At the DFT-LDA level, AlGa4As5 (I-4m2) shows a longitudinal sound speed in the polycrystalline material of 5.134 km/s, a transverse elastic wave velocity in the polycrystal of 2.984 km/s and a Debye characteristic temperature from elastic data of 350.6 K.

According to SevenNet-l3i5 (machine-learned potential), B1 ZnO has a longitudinal sound speed in the polycrystalline material of 6.165 km/s, a transverse elastic wave velocity in the polycrystal of 3.011 km/s and a Debye characteristic temperature from elastic data of 464.2 K. Experiment gives ZnO (P63mc) a longitudinal speed of sound of 6.37 km/s (303 K) and a transverse speed of sound of 2.84 km/s (293 K). Experiment gives ZnO (zincite, P63mc) a Debye temperature of 410 K (from elastic constants).

According to PET-OMat-S (machine-learned potential), PbSb (Fm-3m) (fixed PbBi cell) has a longitudinal sound speed in the polycrystalline material of 2.518 km/s, a transverse elastic wave velocity in the polycrystal of 1.129 km/s and a Debye characteristic temperature from elastic data of 116.5 K.

At the SevenNet-l3i5 (machine-learned potential) level, cubic perovskite SnPbO3 (pressure: 5 GPa) shows a longitudinal sound speed in the polycrystalline material of 5.437 km/s, a transverse elastic wave velocity in the polycrystal of 3.044 km/s and a Debye characteristic temperature from elastic data of 422.9 K.

According to PET-MAD-S 1.6 (machine-learned potential), CsCl-type AuLu has a longitudinal sound speed in the polycrystalline material of 3.060 km/s, a transverse elastic wave velocity in the polycrystal of 1.455 km/s and a Debye characteristic temperature from elastic data of 175.7 K.

According to SevenNet-l3i5 (machine-learned potential), WRb2Cl6 (Fm-3m) (fixed Cs2WCl6 cell) has a longitudinal sound speed in the polycrystalline material of 1.724 km/s, a transverse elastic wave velocity in the polycrystal of 0.881 km/s and a Debye characteristic temperature from elastic data of 91.72 K.

At the WC level, SnGe (P63/mmc) shows a longitudinal sound speed in the polycrystalline material of 3.433 km/s, a transverse elastic wave velocity in the polycrystal of 1.529 km/s and a Debye characteristic temperature from elastic data of 176.9 K.

At the SevenNet-l3i5 (machine-learned potential) level, Fe3VN (Pm-3m) shows a longitudinal sound speed in the polycrystalline material of 5.417 km/s, a transverse elastic wave velocity in the polycrystal of 2.660 km/s and a Debye characteristic temperature from elastic data of 410.6 K.

According to PET-OMat-S (machine-learned potential), rock-salt CrN (Fm-3m) (remark: not the ground state) has a longitudinal sound speed in the polycrystalline material of 7.827 km/s, a transverse elastic wave velocity in the polycrystal of 4.672 km/s and a Debye characteristic temperature from elastic data of 745.9 K.

At the DFT (PBE) level, BeNaAs (F-43m) shows a longitudinal sound speed in the polycrystalline material of 4.985 km/s, a transverse elastic wave velocity in the polycrystal of 2.576 km/s and a Debye characteristic temperature from elastic data of 335.6 K.

At the PET-OMat-S (machine-learned potential) level, zinc-blende CuCl shows a longitudinal sound speed in the polycrystalline material of 3.951 km/s, a transverse elastic wave velocity in the polycrystal of 1.539 km/s and a Debye characteristic temperature from elastic data of 192.2 K. In experiments on CuCl (F-43m), the longitudinal speed of sound is 3.512 km/s (zincblende, Hill average from single-crystal stiffnesses, ultrasonic pulse), the transverse speed of sound is 1.456 km/s (zincblende, Hill average from single-crystal stiffnesses, ultrasonic pulse) and the Debye temperature is 179 K.

At the DFT (PBEsol) level, rock-salt SnS (Fm-3m) shows a longitudinal sound speed in the polycrystalline material of 4.481 km/s, a transverse elastic wave velocity in the polycrystal of 2.522 km/s and a Debye characteristic temperature from elastic data of 291.3 K. In the lab, SnS (Pnma) shows a longitudinal speed of sound of 3715 m/s, or 3.715 km/s (ultrasonic pulse echo) and a transverse speed of sound of 1701 m/s (ultrasonic pulse echo). In the lab, SnS (orthorhombic layer, Pnma) shows a Debye temperature of 300 K (calorimetric, three-dimensional Debye fit over narrow temperature range).

At the PET-OMat-S+D3(BJ) (machine-learned potential) level, GaP (F-43m) (fixed GaAs cell) shows a longitudinal sound speed in the polycrystalline material of 5.285 km/s, a transverse elastic wave velocity in the polycrystal of 3.486 km/s and a Debye characteristic temperature from elastic data of 399.7 K. In the lab, unstrained GaP (F-43m) shows a longitudinal speed of sound of 6.32 km/s (298 K) and a transverse speed of sound of 3.75 km/s. In the lab, unstrained GaP (zincblende, F-43m) shows a Debye temperature of 456 K.

At the SevenNet-0 (machine-learned potential) level, rock-salt SnSe shows a longitudinal sound speed in the polycrystalline material of 3.529 km/s, a transverse elastic wave velocity in the polycrystal of 1.815 km/s and a Debye characteristic temperature from elastic data of 199.8 K. As measured, SnSe (Pnma) has a longitudinal speed of sound of 2730 m/s (ultrasonic pulse echo) and a transverse speed of sound of 1250 m/s (ultrasonic pulse echo). As measured, SnSe (phase not stated) has a Debye temperature of 210 K (80 K).

At the PET-OMAD-S+D3(BJ) (machine-learned potential) level, Li2S (Fm-3m) (fixed Li2Se cell) shows a longitudinal sound speed in the polycrystalline material of 6.202 km/s, a transverse elastic wave velocity in the polycrystal of 4.019 km/s and a Debye characteristic temperature from elastic data of 516.7 K.

According to PET-OMat-S (machine-learned potential), L12 Ni3Si has a longitudinal sound speed in the polycrystalline material of 6.771 km/s, a transverse elastic wave velocity in the polycrystal of 3.740 km/s and a Debye characteristic temperature from elastic data of 562.7 K.

At the DFT (PBEsol) level, zinc-blende HgSe (F-43m) (on the lattice of CdSe) shows a longitudinal sound speed in the polycrystalline material of 3.039 km/s, a transverse elastic wave velocity in the polycrystal of 1.268 km/s and a Debye characteristic temperature from elastic data of 140.3 K. In experiments on unstrained HgSe (sphalerite, F-43m), the Debye temperature is 153 K (0 K).

At the PET-MAD-S 1.6 (machine-learned potential) level, Al3P2As (C2221) shows a longitudinal sound speed in the polycrystalline material of 6.902 km/s, a transverse elastic wave velocity in the polycrystal of 3.981 km/s and a Debye characteristic temperature from elastic data of 474.9 K.

At the PET-OMat-S (machine-learned potential) level, cubic CsSnCl3 (Pm-3m) shows a longitudinal sound speed in the polycrystalline material of 3.222 km/s, a transverse elastic wave velocity in the polycrystal of 1.673 km/s and a Debye characteristic temperature from elastic data of 169.1 K.

At the PET-OMAD-S (machine-learned potential) level, NbC (Fm-3m) (on the lattice of HfC) shows a longitudinal sound speed in the polycrystalline material of 6.819 km/s, a transverse elastic wave velocity in the polycrystal of 3.837 km/s and a Debye characteristic temperature from elastic data of 551.4 K. In experiments on unstrained NbC (NaCl type, Fm-3m), the Debye temperature is 740 K (from elastic constants).

According to MACE-MPA-0 (machine-learned potential), L21 Mn2VSi has a longitudinal sound speed in the polycrystalline material of 7.368 km/s, a transverse elastic wave velocity in the polycrystal of 3.915 km/s and a Debye characteristic temperature from elastic data of 577.4 K.

According to MACE-MPA-0 (machine-learned potential), rock-salt InAs has a longitudinal sound speed in the polycrystalline material of 3.835 km/s, a transverse elastic wave velocity in the polycrystal of 1.997 km/s and a Debye characteristic temperature from elastic data of 232.7 K. Experiment gives InAs (F-43m) a longitudinal speed of sound of 4.35 km/s and a transverse speed of sound of 2.35 km/s. Experiment gives InAs (sphalerite, F-43m) a Debye temperature of 262 K (0 K).

At the MACE-MPA-0 (machine-learned potential) level, AuAlCr4S8 (F-43m) shows a longitudinal sound speed in the polycrystalline material of 5.474 km/s, a transverse elastic wave velocity in the polycrystal of 2.716 km/s and a Debye characteristic temperature from elastic data of 343.3 K.

According to r²SCAN+SOC, half-Heusler RuVSb has a longitudinal sound speed in the polycrystalline material of 5.430 km/s, a transverse elastic wave velocity in the polycrystal of 2.532 km/s and a Debye characteristic temperature from elastic data of 323.5 K.

According to DFT (PBEsol), Mg2Si (Fm-3m) has a longitudinal sound speed in the polycrystalline material of 7.662 km/s, a transverse elastic wave velocity in the polycrystal of 4.794 km/s and a Debye characteristic temperature from elastic data of 569.3 K. As measured, it has a Debye temperature of 578 K (from elastic constants, from measured elastic constants).

At the MACE-MPA-0 (machine-learned potential) level, AlCoNb2 (F-43m) shows a longitudinal sound speed in the polycrystalline material of 4.875 km/s, a transverse elastic wave velocity in the polycrystal of 1.272 km/s and a Debye characteristic temperature from elastic data of 173.7 K.

According to DFT (PBEsol), NiSnPF (P4/mmm) has a longitudinal sound speed in the polycrystalline material of 4.574 km/s, a transverse elastic wave velocity in the polycrystal of 2.199 km/s and a Debye characteristic temperature from elastic data of 289.5 K.

According to MACE-MPA-0 (machine-learned potential), ScLiAg2F6 (Fm-3m) (pressure: 6 GPa) has a longitudinal sound speed in the polycrystalline material of 4.972 km/s, a transverse elastic wave velocity in the polycrystal of 2.487 km/s and a Debye characteristic temperature from elastic data of 361.5 K.

According to DFT (PBE), AlGaN2 (P3m1) has a longitudinal sound speed in the polycrystalline material of 8.476 km/s, a transverse elastic wave velocity in the polycrystal of 4.909 km/s and a Debye characteristic temperature from elastic data of 724.9 K.

According to SevenNet-0+D3(BJ) (machine-learned potential), Ti5SiN8 (F-43m) has a longitudinal sound speed in the polycrystalline material of 9.077 km/s, a transverse elastic wave velocity in the polycrystal of 4.489 km/s and a Debye characteristic temperature from elastic data of 690.0 K.

According to PET-OMAD-S (machine-learned potential), LiMoTa2 (Fm-3m) has a longitudinal sound speed in the polycrystalline material of 4.443 km/s, a transverse elastic wave velocity in the polycrystal of 2.128 km/s and a Debye characteristic temperature from elastic data of 284.6 K.

According to DFT (PBEsol), rock-salt LaN (Fm-3m) has a longitudinal sound speed in the polycrystalline material of 5.728 km/s, a transverse elastic wave velocity in the polycrystal of 3.248 km/s and a Debye characteristic temperature from elastic data of 407.0 K. Experiment gives it a Debye temperature of 300 K (B1, calorimetric, computed per mole of metal atoms only, low-temperature specific heat).